Calculated properties

HfZr3Se8 [P-3m1], sheet, 1 layer; rev-vdW-DF2; theoretical E_gap 0.41 eV
cubic KBH4 [F-43m], (001) face, 10.0 Å film; LDA; theoretical direct gap E_g,dir 5.492 eV
In6Ga2PAs7 [Pm], As-site Se (SeAs) (site 2 of 7), 1 in 14; PET-OMat-S (machine-learned potential); substitution energy -0.49 eV
SiGe3C4 [P-43m]; CHGNet 0.3.0 (machine-learned potential); volume per atom 11.7 Å3/atom
2H graphite (C), two-dimensional crystal, 1 layer; TPSS (remark: doubtful); work function 4.11 eV; vs expt.: C (graphene monolayer, P63/mmc): work function 4.65 eV (monolayer, ultraviolet photoemission spectroscopy)
SrCa3Pd4In2 [P1]; LDA; DOS within ~0.4 eV of E_F 0.430 states/eV per atom; enthalpy of mixing ΔH_mix from the C2/c end members Sr2Pd2In and Ca2Pd2In 6.728 meV per atom
TaNbC2 [P3m1]; PW91; DOS within ~0.4 eV of E_F 0.739 states/eV per atom
Ba2LaSbO6 [C2/m], (010) surface, 9.1 Å film; PBE0@PBE; theoretical E_gap 4.31 eV